Simulation summary

With DFT-r2SCAN, we obtain for SnGe4SeTe4 (Cm) (-1% biaxial strain in the (010) plane) a lattice constant a of 7.715 Å, a unit-cell edge length b of 4.219 Å, a c of 17.11 Å, a crystal density of 5.988 g/cm³, a mean nearest-neighbour (NN) spacing of 2.762 Å and a shortest Te–neighbor distance in the first coordination shell of 2.784 Å.

Calculations on W6YP4Cl4 (P-1, #2) (-1.6% uniaxial strain along [010]) with DFT-PBE yield a lattice constant a of 6.566 Å, a unit-cell edge length b of 6.460 Å, a c of 6.604 Å, a crystal density of 8.669 g/cm³, a mean nearest-neighbour (NN) spacing of 2.480 Å and a shortest W–neighbor distance in the first coordination shell of 2.438 Å.

With GLLB-SC, we obtain for Ge2Bi2SeTe4 (Cm) a hole conductivity effective mass (directional harmonic mean) of 0.193 m_0.

With DFT-r2SCAN, we obtain for alpha-Si3N4 (P31c) (+1% biaxial strain in the (11-20) plane) a hole conductivity effective mass (directional harmonic mean) of 1.439 m_0.

With DFT-PBEsol, we obtain for Mg3Cd2Se3Te2 (R3m, #160) a formation energy from the elements of -0.81 eV/atom.

With AM05, we obtain for NiPt2Pd3Ge3 (Pm, #6) a DOS near E_F (about ±0.2 eV) of 0.245 states/eV per atom.

With DFT-PBEsol, we obtain for Zr3LaSi4 (Pm, #6) a DOS near E_F (about ±0.2 eV) of 0.450 states/eV per atom.

Calculations on PbCu2GeS4 (I-4, #82) with PET-MAD-S 1.6 (machine-learned potential) yield a softest optical mode frequency at q = 0 (negative if unstable) of 31.85 cm^-1.

With SCAN, we obtain for calcium carbonate (P321, #150) (remark: doubtful: it includes the strain energy of another functional's geometry) an energy difference ΔE with respect to the Pnma phase of -3.92 meV/atom.

With DFT (LDA), we obtain for PbPTe3 (P21/c, #14) (remark: doubtful) an effective mass of electrons of 0.34 m_0.

With DFT-PBE, we obtain for yttrium tantalate (P21, #4) a formation energy from the elements of -3.23 eV/atom. Measurements on YTaO4 (M' monoclinic, P2/c) find a formation enthalpy of -2067 kJ/mol (powder, 298 K, oxide melt solution calorimetry with literature oxide enthalpies).

With DFT-PBE, we obtain for a two-dimensional crystal of antimony selenide an ionization potential of 5.50 eV.